DFT results

| Formula | Space group | Theory | Result | measured |
|---|---|---|---|---|
| Hf₂RbBr₉ | P2/c | r²SCAN+rVV10 | band gap pressure coefficient -77.5 meV/GPa; calculated dE_g/d ln V 1.05 eV; calculated dE_g^dir/d ln V 1.06 eV; inverse volume compressibility 13.6 GPa | - |
| C4H13Na5O16P2 | C2/c | r²SCAN+rVV10 | band gap pressure coefficient -53.6 meV/GPa; calculated dE_g/d ln V 2.09 eV; calculated dE_g^dir/d ln V 1.99 eV; inverse volume compressibility 39.0 GPa | - |
| Fr2TlBiI6 | Fm-3m | r²SCAN+rVV10 | band gap pressure coefficient -325 meV/GPa; calculated dE_g/d ln V 5.07 eV; calculated dE_g^dir/d ln V 5.07 eV; inverse volume compressibility 15.6 GPa | - |
| Cs2NaCuF6 | Fm-3m | DFT-r2SCAN | band gap pressure coefficient 3.1 meV/GPa; calculated dE_g/d ln V -0.13 eV; calculated dE_g^dir/d ln V -0.17 eV; fractional change in magnetic moment per fractional change in volume 0.02; inverse volume compressibility 43.2 GPa | - |
| Ga₂InN₃ | Cmc2₁ | DFT-r2SCAN | band gap pressure coefficient 29.7 meV/GPa; calculated dE_g/d ln V -5.25 eV; calculated dE_g^dir/d ln V -5.25 eV; inverse volume compressibility 176 GPa | - |
| Cu4NiSi2S7 | P1 | DFT-r2SCAN | band gap pressure coefficient -9.4 meV/GPa; calculated dE_g/d ln V 0.83 eV; calculated dE_g^dir/d ln V 0.52 eV; fractional change in magnetic moment per fractional change in volume 0.27; inverse volume compressibility 88.3 GPa | - |
| Co₃(C₄O₄)₂(OH)₂ | C2/m | DFT-r2SCAN | band gap pressure coefficient 8.8 meV/GPa; calculated dE_g/d ln V -0.34 eV; calculated dE_g^dir/d ln V 0.06 eV; fractional change in magnetic moment per fractional change in volume 0.00; inverse volume compressibility 39.1 GPa | - |
| K2PdF6 | P-3m1 | DFT-r2SCAN | band gap pressure coefficient -2.9 meV/GPa; calculated dE_g/d ln V 0.09 eV; calculated dE_g^dir/d ln V 0.08 eV; inverse volume compressibility 32.3 GPa | - |
| 4H-Ge | P63/mmc | DFT-r2SCAN | band gap pressure coefficient 43.0 meV/GPa; calculated dE_g/d ln V -3.07 eV; calculated dE_g^dir/d ln V -3.07 eV; inverse volume compressibility 71.5 GPa | Ge (Fd-3m): bulk modulus 77 GPa (298 K); Ge (diamond, Fd-3m): pressure slope of the gap 50 meV/GPa (290 K) |
| zero-dimensional perovskite PbCs₄Br₆ | - | r²SCAN+rVV10 | band gap pressure coefficient -66.0 meV/GPa; calculated dE_g/d ln V 0.94 eV; calculated dE_g^dir/d ln V 0.94 eV; inverse volume compressibility 14.3 GPa | bulk modulus 10.5 GPa (single crystal, high-pressure single-crystal XRD) |
| Ag2AlSbSe4 | P1 | r²SCAN+rVV10 | band gap pressure coefficient -93.1 meV/GPa; calculated dE_g/d ln V 3.10 eV; inverse volume compressibility 33.3 GPa | - |
| Ag₂GeTe₂Se | Cmc2₁ | r²SCAN+rVV10 | band gap pressure coefficient 33.0 meV/GPa; calculated dE_g/d ln V -1.59 eV; calculated dE_g^dir/d ln V -1.62 eV; inverse volume compressibility 48.1 GPa | - |
| VCaNaO₄ | Cmcm | DFT-r2SCAN | band gap pressure coefficient 3.5 meV/GPa; calculated dE_g/d ln V -0.28 eV; calculated dE_g^dir/d ln V -0.26 eV; inverse volume compressibility 79.6 GPa | - |
| Cd2P2O7 | P-1 | DFT-r2SCAN | band gap pressure coefficient 55.0 meV/GPa; calculated dE_g/d ln V -3.29 eV; inverse volume compressibility 59.8 GPa | - |
| CaYMo2O8 | I-4 | r²SCAN+U | band gap pressure coefficient -4.3 meV/GPa; calculated dE_g/d ln V 0.46 eV; calculated dE_g^dir/d ln V 0.70 eV; fractional change in magnetic moment per fractional change in volume 0.05; inverse volume compressibility 108 GPa | - |
| Ba₂Sb₂O₅ | P2₁/c | DFT-r2SCAN | band gap pressure coefficient -96.4 meV/GPa; calculated dE_g/d ln V 3.98 eV; calculated dE_g^dir/d ln V 4.00 eV; inverse volume compressibility 41.3 GPa | - |
| C₂H₈Br₃CdN | P2₁/c | r²SCAN+rVV10 | band gap pressure coefficient 33.8 meV/GPa; calculated dE_g/d ln V -0.46 eV; calculated dE_g^dir/d ln V -0.46 eV; inverse volume compressibility 13.6 GPa | - |
| Mg₅P₈ | C2/m | DFT-r2SCAN | band gap pressure coefficient 8.7 meV/GPa; calculated dE_g/d ln V -0.58 eV; calculated dE_g^dir/d ln V -0.90 eV; inverse volume compressibility 66.8 GPa | - |
| C₁₀H₁₈CoN₂O₈ | P2₁/c | r²SCAN+rVV10 | band gap pressure coefficient -23.4 meV/GPa; calculated dE_g/d ln V 0.45 eV; calculated dE_g^dir/d ln V 0.12 eV; fractional change in magnetic moment per fractional change in volume -0.02; inverse volume compressibility 19.3 GPa | - |
| PbK₂O₃ | Cmc2₁ | DFT-r2SCAN | band gap pressure coefficient 31.9 meV/GPa; calculated dE_g/d ln V -1.39 eV; calculated dE_g^dir/d ln V -1.39 eV; inverse volume compressibility 43.5 GPa | - |
| C₁₄H₁₄ClN | P-1 | r²SCAN+rVV10 | band gap pressure coefficient -98.9 meV/GPa; calculated dE_g/d ln V 1.15 eV; calculated dE_g^dir/d ln V 0.94 eV; inverse volume compressibility 11.6 GPa | - |
| MnCsI₃ | P6₃/mmc | r²SCAN+U+rVV10 | band gap pressure coefficient -130 meV/GPa; calculated dE_g/d ln V 2.04 eV; calculated dE_g^dir/d ln V 1.85 eV; fractional change in magnetic moment per fractional change in volume 0.06; inverse volume compressibility 15.6 GPa | - |
| AlInCu₂S₄ | I-4 | DFT-r2SCAN | band gap pressure coefficient 55.3 meV/GPa; calculated dE_g/d ln V -4.44 eV; calculated dE_g^dir/d ln V -4.44 eV; inverse volume compressibility 80.3 GPa | - |
| CuLa₃GeS₇ | P6₃ | DFT-r2SCAN | band gap pressure coefficient -9.1 meV/GPa; calculated dE_g/d ln V 0.59 eV; calculated dE_g^dir/d ln V 0.23 eV; inverse volume compressibility 64.5 GPa | - |
| GaBa₁₂Si₃S₂₀ | Pm | r²SCAN+rVV10 | band gap pressure coefficient -8.5 meV/GPa; calculated dE_g/d ln V 0.38 eV; calculated dE_g^dir/d ln V 0.27 eV; inverse volume compressibility 45.1 GPa | - |
| CaCo₂P₄O₁₄ | P1 | r²SCAN+U | band gap pressure coefficient 32.0 meV/GPa; calculated dE_g/d ln V -2.56 eV; calculated dE_g^dir/d ln V -2.56 eV; fractional change in magnetic moment per fractional change in volume -0.02; inverse volume compressibility 80.0 GPa | - |
| PtP2S6 | C2 | r²SCAN+rVV10 | band gap pressure coefficient -65.4 meV/GPa; calculated dE_g/d ln V 1.72 eV; calculated dE_g^dir/d ln V 1.14 eV; inverse volume compressibility 26.3 GPa | - |
| Yb2ScNbO6 | Fm-3m | DFT-r2SCAN | band gap pressure coefficient -1.5 meV/GPa; calculated dE_g/d ln V 0.27 eV; calculated dE_g^dir/d ln V 0.27 eV; inverse volume compressibility 175 GPa | - |
| Ca₂P₂O₇ | C2/m | DFT-r2SCAN | band gap pressure coefficient 46.1 meV/GPa; calculated dE_g/d ln V -4.54 eV; calculated dE_g^dir/d ln V -4.72 eV; inverse volume compressibility 98.4 GPa | - |
| Rb5AgAs2 | P63/mmc | r²SCAN+rVV10 | band gap pressure coefficient 98.8 meV/GPa; calculated dE_g/d ln V -1.68 eV; calculated dE_g^dir/d ln V -2.40 eV; inverse volume compressibility 17.0 GPa | - |
| h-MnLuO₃ | P6₃cm | r²SCAN+U | band gap pressure coefficient 10.3 meV/GPa; calculated dE_g/d ln V -1.78 eV; calculated dE_g^dir/d ln V -1.78 eV; fractional change in magnetic moment per fractional change in volume 0.30; inverse volume compressibility 172 GPa | - |
| NbSr₃LiO₆ | R-3c | DFT-r2SCAN | band gap pressure coefficient 5.1 meV/GPa; calculated dE_g/d ln V -0.51 eV; calculated dE_g^dir/d ln V -0.51 eV; inverse volume compressibility 101 GPa | - |